With DFT (PBEsol), we obtain for Ca2Pd2Pt2As3 in I-4m2, #119 a constant-volume pressure rise per kelvin at 300 K from DFT-PBEsol of 3.19 MPa/K.
With r²SCAN+rVV10, we obtain for Th2SbTe in Fm-3m, #225 a solar absorptivity of a planar surface of 53 % and a quasi-static Q_LSPR (−ε_1/ε_2) at 800 nm of 0.00.
Calculations on Hf3Ta2Ga3H in P63/mcm with DFT (PBEsol) yield a fully quasi-harmonic average linear thermal expansivity at 300 K using the PBEsol functional of 9.7 ×10⁻⁶ K⁻¹ and a PBEsol percentage of the other modes' thermal expansion cancelled at 300 K by phonons that stiffen on expansion of 0.0 %.
Calculations on CaThIr2P2 in P-3m1, #164 with r2SCAN meta-GGA yield a calculated energy gap of 0.0 eV.
Calculations on NaAlBr4 in Cmcm, #63 with r²SCAN+rVV10 yield a net magnetic moment μ of 0.0 μB/atom.
With r2SCAN meta-GGA, we obtain for zinc blende CuI a formation energy of -0.2 eV/atom. When it is measured, the formation enthalpy is -67.8 kJ/mol (298 K).
With HSE06 hybrid DFT, we obtain for defect chalcopyrite Hg2GeSe4 a V/N of 27 Å³ per atom. In experiments on Hg2GeSe4 (I-4), the volume is 25.87 Å³/atom (150 K, diffraction).
With r2SCAN meta-GGA, we obtain for TaOsSb in Pnma, #62 a V/N of 18 Å³ per atom.
With G0W0@r²SCAN (with r²SCAN's spin-orbit coupling added), we obtain for Ba2RuH6 in Fm-3m, #225 a calculated direct bandgap E_g,dir (G0W0 with SOC) of 3.54 eV and a calculated minimum direct gap minus fundamental gap from G0W0 with spin-orbit coupling of 0.23 eV.
Calculations on TlBa2NbO6 in Fm-3m, #225 with HSE06 hybrid DFT yield a formation energy of -2.4 eV/atom.
Calculations on Sc2TeO6 in P-31m with a calculation of effective masses (r²SCAN on HSE06's structure, without spin-orbit coupling) yield a smallest principal effective mass of holes of 0.641 mₑ, a highest hole effective mass in any crystal direction of 3.516 mₑ and a splitting between the top two valence bands at the VBM of 0.60 eV.
With r²SCAN+D4, we obtain for Bi2O2S in Pnnm, #58 a D_calc of 9.03 g cm⁻³.
Calculations on ThB6 in Pm-3m, #221 with r2SCAN meta-GGA yield a solar absorptivity of a planar surface of 42 %, a quasi-static Q_LSPR (−ε_1/ε_2) at 555 nm of 0.00, a 555 nm reflectivity of 27 %, a T_vis (daylight, 10 nm thick film) of 59 %, a polarised reflectance contrast ΔR at 555 nm of 0 points and a ratio of the second-largest to the largest principal plasma energy of 1.
With r2SCAN meta-GGA, we obtain for 1T-SnSe2 an electronic part of the relative permittivity at the r²SCAN level of 10.13. As measured, it has an electronic permittivity of 9.4 (along c, infrared reflectivity).
Calculations on Mg2RhH6 in Fm-3m with r²SCAN+rVV10 yield a formation energy of -0.3 eV/atom.
With DFT (PBE), we obtain for Zr2Be in I4/mmm a formation energy of 0.0 eV/atom.